monoclinic Ga2GeSiO7 in Cm by MACE-MPA-0 (machine-learned potential) → lowest optical phonon at the zone centre (negative if imaginary) -34.74 cm⁻¹
tetragonal LaOF in P4/nmm by HSE06@PBE → calculated band gap 6.9 eV
HfZrN2 in R-3m by DFT-PBE (remark: doubtful: it includes the strain energy of another functional's geometry) → energy relative to the P-3m1 order -7.062 meV/atom
orthorhombic NiTiSi in Pnma, -3% [010] uniaxial strain by BLYP → density of states within about 0.4 eV of the Fermi level 0.537 states/eV per atom
rock-salt InN in Fm-3m by DFT-PBEsol (remark: doubtful) → density of states at the Fermi level 0.006 states/eV per atom
trigonal Ge2SbGaTe5 in P3m1 by PET-MAD-S 1.6 (machine-learned potential) (remark: doubtful: it includes the strain energy of another functional's geometry) → formation energy -0.1 eV per atom
SrTiO3 in P4mm by PET-MAD-S 1.6 (machine-learned potential) (remark: without LO-TO splitting) → highest zone-center phonon 535 cm⁻¹; vs lab value: SrTiO3 (cubic perovskite, Pm-3m): highest zone-centre phonon = 546 cm⁻¹ (earlier experimental reports)
monoclinic W2GaCuO8 in P2, -4.5% (001) biaxial strain by DFT-PBE → volume 11 Å³ per atom
CrZr2N3 in I4/mmm by MACE-MPA-0 (machine-learned potential) → lowest optical phonon at the zone centre (negative if imaginary) 131.1 cm⁻¹
orthorhombic ordered AlAs0.5Sb0.5 in C222, uniaxial strain ∥ [100]: -4.5%, transverse dimensions constant by DFT-PBEsol → mean distance to the nearest neighbour 2.482 Å, shortest distance from Sb to its first shell of neighbours 2.605 Å, longest distance from Sb to its first shell of neighbours 2.621 Å
tetragonal Hg2SrAs2 in I4/mmm by DFT (LDA) → density of states within about 0.2 eV of the Fermi level 0.394 states/eV per atom
orthorhombic GaAlMgO4 in Imma by HSE06@PBE → calculated band gap 5.7 eV
CdHgSTe in P3m1 by Stillinger-Weber (force field) → lowest optical phonon at the zone centre (negative if imaginary) 55.77 cm⁻¹
rhombohedral ordered ScTe0.5Se0.5 in R-3m by DFT-r2SCAN (remark: doubtful) → mean Fermi velocity 3.525 10⁵ m/s
Mg4AlSb in R-3m by DFT-PBEsol (remark: doubtful) → density of states within about 0.2 eV of the Fermi level 0.239 states/eV per atom
monoclinic Zr2SbAs3S12 in Pm by DFT-PBE → formation energy -0.4 eV per atom